Simulation summary

At the DFT-r2SCAN level, the (010) surface plane of monoclinic YGaAl<sub>2</sub>N<sub>4</sub> in No. 12 (7.7 Å film) shows a surface energy of 2.3 J/m². At the AM05 level, the (11-20) surface plane of hexagonal HfMoN<sub>2</sub> in No. 187 (5.4 Å film) shows a work function of 3.3 eV. According to DFT-PBE, a neutral Sb vacancy (site 2 of 2) in CsSb2S4 in P-1 (28-atom cell) has a net spin moment of the cell of 1 μB and a largest spin moment on one atom of 0.135 μB. According to r²SCAN+rVV10, the (100) surface of Sr2Ca2SiGe in Pmn21 (9.8 Å film) has an electron affinity of 2.6 eV. At the DFT-PBE level, the (11-20) surface plane of hexagonal yttrium(III) oxide in No. 164 (5.5 Å film) shows an ionization potential of 3.8 eV. At the PBE+D3(BJ) level, a W atom occupying a Mo lattice site (WMo) in hexagonal TaMoS<sub>2</sub>Se<sub>2</sub> in No. 187 (1 in 4) shows a substitution energy of 0.2 eV. According to DFT-PBE, the (11-20) surface plane of trigonal Mg<sub>3</sub>O<sub>2</sub>Se in No. 164 (5.0 Å film) has an electron affinity of 4.1 eV. According to DFT-PBE, Zn substituting for Ga in InGaO3 in R-3 (1 in 8) has a net spin moment of the cell of 0.999 μB and a largest spin moment on one atom of 0.101 μB. At the DFT-PBE level, the (110) surface plane of tetragonal Y<sub>2</sub>Sc<sub>2</sub>InN<sub>5</sub> in No. 139 (7.1 Å film) shows an electron affinity of 2.6 eV. According to DFT-PBEsol, the (110) surface plane of tungsten (W) (9.0 Å film) has a density of states within about 0.2 eV of the Fermi level of 0.701 states/eV per atom. According to PBE+D3, the (11-20) surface plane of trigonal Mg<sub>2</sub>ZnS<sub>3</sub> in No. 164 (7.3 Å film) has an ionization potential of 5.3 eV. According to DFT-PBE, InGaNSb in R3m (remark: doubtful) has a mean Fermi velocity of 4.555 10⁵ m/s. According to DFT-PBE, a neutral vacancy on the Na sublattice (VNa) (next to 4 Al, 1 Ge, 4 Na and 4 Si) in tetragonal ordered NaAlSi<sub>0.5</sub>Ge<sub>0.5</sub> in No. 99 (24-atom cell, from the pure elements) has a formation energy of 0.8 eV. At the HSE06@PBE level, a neutral vacancy on the Si sublattice (VSi) in monoclinic ordered MgGe<sub>0.5</sub>Si<sub>0.5</sub>N<sub>2</sub> in No. 7 (32-atom cell) shows a computed widest gap near the Fermi level of 1.827 eV, a computed gap between filled and empty levels of 1.717 eV, a net spin moment of the cell of 2 μB and a largest spin moment on one atom of 0.270 μB. According to AM05, WC-type molybdenum monocarbide has a density of states within about 0.2 eV of the Fermi level of 0.216 states/eV per atom and a mean Fermi velocity of 5.540 10⁵ m/s. At the DFT (LDA) level, the (100) surface plane of orthorhombic IrPtGeSi in No. 31 (10.8 Å film) shows a density of states within about 0.2 eV of the Fermi level of 0.365 states/eV per atom. At the SevenNet-0 (machine-learned potential) level, a Sb atom occupying a Mg lattice site (SbMg) (site 2 of 2) in rhombohedral ordered Mg<sub>0.4</sub>Zn<sub>0.6</sub>S in No. 160 (1 in 8) shows a substitution energy of 3.5 eV. According to SevenNet-0 (machine-learned potential), a Ga atom occupying an Al lattice site (GaAl) (next to 8 Al, 1 Nb, 1 Ti and 2 W) in TiNbW2Al12 in Fmmm, orthorhombic (substituted fraction x = 1/24) (remark: doubtful: it relaxed to a cell whose proportions differ from the given one's by over 8%) has a substitution energy of 0.0 eV. According to PET-OMAD-S (machine-learned potential), LaGa2 in P6/mmm has a volume of 23 Å³ per atom. As measured, LaGa2 (P6/mmm) has a volume of 23.79 Å³/atom (diffraction). At the DFT-r2SCAN level, a N atom occupying an O lattice site (NO) in tetragonal magnesium chromite (MgCr<sub>2</sub>O<sub>4</sub>) in No. 141 (1 in 16) shows a net spin moment of the cell of 1 μB and a largest spin moment on one atom of 2.414 μB. According to DFT-r2SCAN, hexagonal Pt<sub>6</sub>Si<sub>2</sub>Ge in No. 174 (remark: doubtful: the cell and its end members may not have kept one structure) has an energy of mixing from Pt2Si and Pt2Ge in the P-62m structure of -8.993 meV/atom. According to DFT-PBE, the (001) surface of FeB-type TiSi in Pnma (9.9 Å film) has a surface energy of 2.4 J/m². At the DFT-PBE level, the (110) surface plane of tetragonal RbNaHI in No. 99 (9.2 Å film) shows an ionization potential of 4.6 eV. According to DFT-PBE, a (100)-oriented film of Pt<sub>2</sub>Ni<sub>3</sub> (about 8 Å thick ({211} on the underlying cubic axes)) has a lattice constant a of 2.691 Å, a lattice constant b of 6.455 Å, a mean distance to the nearest neighbour of 2.556 Å and a height between the outermost atoms of 6.484 Å.